HSE06 run on AgCuCl2 (silver copper chloride) in P3m1 finished: calculated lowest direct band-gap energy E_dir = 2.043 eV
vdW-DF2 run on ilmenite-type LiNbO3 in R-3, (10-11) surface, 17.3 Å film finished: calculated lowest direct band-gap energy E_dir = 3.632 eV [experiment: bulk LiNbO3 (R3c): smallest direct gap = 4.3 eV (single crystal, 298 K, direct transition)]
PBE0@PBE run on corundum-type indium oxide (0001) surface in R-3c, film thickness 9.8 Å finished: calculated lowest direct band-gap energy E_dir = 3.398 eV [experiment: bulk In2O3 (Ia-3): band gap = 2.95 eV (ceramic, diffuse reflectance)]
PBE0@PBE run on α-lead(II) oxide, atomically thin sheet, 1L finished: calculated lowest direct band-gap energy E_dir = 4.335 eV [experiment: bulk PbO (P4/nmm): smallest direct gap = 2.84 eV (300 K, optical absorption)]
PBE+D3 run on ordered SnS1.5Se0.5 in Pmc21 finished: calculated lowest direct band-gap energy E_dir = 0.860 eV
HSE06 run on ordered PbS0.5Se0.5 (110) surface in P4mm, film thickness 15.3 Å finished: calculated lowest direct band-gap energy E_dir = 1.153 eV [experiment: bulk PbS0.5Se0.5 (alloy, Fm-3m): band gap = 0.33 eV (300 K)]
HSE06@PBE run on rock-salt rubidium chloride in Fm-3m finished: calculated lowest direct band-gap energy E_dir = 6.333 eV [experiment: band gap = 8.3 eV]
HSE06 run on vacancy-ordered double perovskite rubidium hexabromostannate (111) surface, film thickness 12.7 Å finished: calculated lowest direct band-gap energy E_dir = 2.546 eV
HSEsol run on MgZnO2 in R3m, (11-20) surface, 9.8 Å film finished: calculated lowest direct band-gap energy E_dir = 3.489 eV [experiment: MgZnO2 (alloy, P63mc): band gap = 4.5 eV (film)]
RPBE+D3 run on BiSbSeTe2 in R3m, atomically thin sheet, number of layers: 2 finished: calculated lowest direct band-gap energy E_dir = 0.630 eV
PW91 run on In2GaAl2As5 (indium gallium aluminum arsenide) in Cm, (010) facet, film thickness 6.2 Å finished: calculated lowest direct band-gap energy E_dir = 0.792 eV
PBE run on PbSe in Cmcm, sheet, 2 layers finished: calculated lowest direct band-gap energy E_dir = 1.062 eV [experiment: bulk PbSe (rocksalt, Fm-3m): smallest direct gap = 0.29 eV (300 K, direct)]
HSE03 run on TiSnS4 (titanium tin sulfide) in Imma, (110) facet, film thickness 7.5 Å finished: calculated lowest direct band-gap energy E_dir = 1.206 eV
HSE06@PBE run on Ca3BN3 (110) surface in P4/mmm, film thickness 5.1 Å finished: calculated lowest direct band-gap energy E_dir = 1.904 eV
PBE+D3 run on ZnCdSeTe in R3m finished: calculated lowest direct band-gap energy E_dir = 0.603 eV
HSE06@PBE run on ordered Cd0.75Zn0.25Se in Cm finished: calculated lowest direct band-gap energy E_dir = 1.563 eV